{"compound": "IrSiSe", "space_group": "P2_1/c, no. 14", "method": "r2SCAN meta-GGA", "remark": "without LO-TO splitting", "top zone-centre optical mode [1/cm]": 510}
{"compound": "ordered W1.5Mo0.5Ru", "space_group": "Cmmm, no. 65", "system": "on the lattice of Nb3MoRu2", "method": "HSE06 hybrid DFT", "remark": "without LO-TO splitting", "top zone-centre optical mode [1/cm]": 231}
{"compound": "Cu4NiRh2", "space_group": "I4/mmm, no. 139", "method": "GGA-PBEsol", "remark": "without LO-TO splitting", "top zone-centre optical mode [1/cm]": 319}
{"compound": "Ta3NaCs2O9", "space_group": "P-3m1, no. 164", "method": "MACE-MPA-0 (machine-learned potential)", "remark": "without LO-TO splitting", "top zone-centre optical mode [1/cm]": 813}
{"compound": "ordered BaGa0.5Al0.5", "space_group": "R3m, no. 160", "method": "rVV10", "remark": "without LO-TO splitting", "top zone-centre optical mode [1/cm]": 276}
{"compound": "Bi2SrO6", "space_group": "P-31m, no. 162", "system": "+4.5% biaxial strain in the (10-10) plane", "method": "HSE06 hybrid DFT", "remark": "without LO-TO splitting", "top zone-centre optical mode [1/cm]": 582}
{"compound": "Al3CuIrW", "space_group": "P2/m, no. 10", "method": "SevenNet-0 (machine-learned potential)", "remark": "doubtful: it relaxed to a cell whose proportions differ from the given one's by over 8%; without LO-TO splitting", "top zone-centre optical mode [1/cm]": 373}
{"compound": "Pt8Zr", "space_group": "I4/mmm, no. 139", "system": "on the lattice of WPt8", "method": "PET-OMat-S (machine-learned potential)", "remark": "without LO-TO splitting", "top zone-centre optical mode [1/cm]": 211}
{"compound": "VTaNbIr", "space_group": "F-43m", "system": "on the lattice of TiTaNbIr", "method": "PET-OMAD-S (machine-learned potential)", "remark": "without LO-TO splitting", "top zone-centre optical mode [1/cm]": 230}
{"compound": "InCoSb", "space_group": "F-43m, no. 216", "method": "HSE06 hybrid DFT", "remark": "without LO-TO splitting", "top zone-centre optical mode [1/cm]": 190}
{"compound": "CuRuAl2", "space_group": "Fm-3m, no. 225", "system": "on the lattice of Ti2RuCu", "method": "BEEF-vdW", "remark": "without LO-TO splitting", "top zone-centre optical mode [1/cm]": 264}
{"compound": "Si2ZrTiO8", "space_group": "Cmm2, no. 35", "method": "GGA-PBEsol", "remark": "without LO-TO splitting", "top zone-centre optical mode [1/cm]": 860}
{"compound": "TaCu3S3Te", "space_group": "R3m, no. 160", "system": "+2.25% shear strain between [0001] and [1-100]", "method": "PET-MAD-S 1.6 (machine-learned potential)", "remark": "without LO-TO splitting", "top zone-centre optical mode [1/cm]": 417}
{"compound": "perovskite ScLaO3", "system": "+2.4% uniaxial strain along [010], other dimensions held", "method": "GGA-PBEsol", "remark": "without LO-TO splitting", "top zone-centre optical mode [1/cm]": 641}
{"compound": "MoNbN", "space_group": "P4/nmm, no. 129", "system": "+2% biaxial strain in the (001) plane, other dimensions held", "method": "GGA-PBEsol", "remark": "without LO-TO splitting", "top zone-centre optical mode [1/cm]": 577}
{"compound": "ZnCd2PbSe4", "space_group": "Pm, no. 6", "system": "-2.4% biaxial strain in the (001) plane", "method": "GGA-PBEsol", "remark": "without LO-TO splitting", "top zone-centre optical mode [1/cm]": 216}
{"compound": "TaLi3O4", "space_group": "C2/m, no. 12", "system": "-2% biaxial strain in the (001) plane", "method": "GGA-PBEsol", "remark": "without LO-TO splitting", "top zone-centre optical mode [1/cm]": 743}
{"compound": "Bi4AgNi", "space_group": "P4/mmm, no. 123", "method": "DFT-LDA", "remark": "without LO-TO splitting", "top zone-centre optical mode [1/cm]": 119}
{"compound": "PtPd2V", "space_group": "P4/mmm, no. 123", "system": "-1.6% biaxial strain in the (100) plane", "method": "SevenNet-l3i5 (machine-learned potential)", "remark": "without LO-TO splitting", "top zone-centre optical mode [1/cm]": 231}
{"compound": "GaPdSc", "space_group": "P-6m2, no. 187", "method": "r2SCAN meta-GGA", "remark": "without LO-TO splitting", "top zone-centre optical mode [1/cm]": 230}
{"compound": "Ni4W", "space_group": "I4/mmm, no. 139", "method": "r2SCAN meta-GGA", "remark": "without LO-TO splitting", "top zone-centre optical mode [1/cm]": 282}
{"compound": "NbW4Mo", "space_group": "C2/m", "method": "GGA-PBEsol", "remark": "without LO-TO splitting", "top zone-centre optical mode [1/cm]": 271}
{"compound": "Bi2SnGa4Se", "space_group": "I-42m, no. 121", "method": "SevenNet-l3i5+D3(BJ) (machine-learned potential)", "remark": "without LO-TO splitting", "top zone-centre optical mode [1/cm]": 203}
{"compound": "Cs4KH5", "space_group": "R-3m", "method": "r2SCAN meta-GGA", "remark": "without LO-TO splitting", "top zone-centre optical mode [1/cm]": 734}
{"compound": "GaNiY", "space_group": "P-6m2, no. 187", "method": "MACE-MPA-0 (machine-learned potential)", "remark": "without LO-TO splitting", "top zone-centre optical mode [1/cm]": 194}
{"compound": "InSeH", "space_group": "P1", "method": "r2SCAN+D3(BJ)", "remark": "doubtful: the differences between the cells may be largely numerical noise or rounding; without LO-TO splitting", "top zone-centre optical mode [1/cm]": 4358}
{"compound": "Cu2SnS3", "space_group": "Imm2", "method": "PET-OMAD-S (machine-learned potential)", "remark": "without LO-TO splitting", "top zone-centre optical mode [1/cm]": 337}
{"compound": "Co2ZnSn", "space_group": "Fm-3m", "system": "+2.4% biaxial strain in the (110) plane", "method": "GGA-PBEsol", "remark": "without LO-TO splitting", "top zone-centre optical mode [1/cm]": 237}
{"compound": "AlCdSbSe", "space_group": "R3m, no. 160", "system": "-3% biaxial strain in the (0001) plane", "method": "HSE06 hybrid DFT", "remark": "without LO-TO splitting", "top zone-centre optical mode [1/cm]": 355}
{"compound": "SnMgN2", "space_group": "I4_1/amd, no. 141", "method": "PET-OMat-S (machine-learned potential)", "remark": "without LO-TO splitting", "top zone-centre optical mode [1/cm]": 562}
{"compound": "Co3ScB2", "space_group": "P6/mmm, no. 191", "system": "+2% uniaxial strain along [11-20]", "method": "HSE06 hybrid DFT", "remark": "without LO-TO splitting", "top zone-centre optical mode [1/cm]": 652}
{"compound": "zinc-blende BP", "system": "+1.5% shear strain between [110] and [001]", "method": "r2SCAN meta-GGA", "remark": "without LO-TO splitting", "top zone-centre optical mode [1/cm]": 827, "experiment": "unstrained BP (zinc blende, F-43m): highest zone-centre phonon 794 cm⁻¹ (300 K, Raman scattering)"}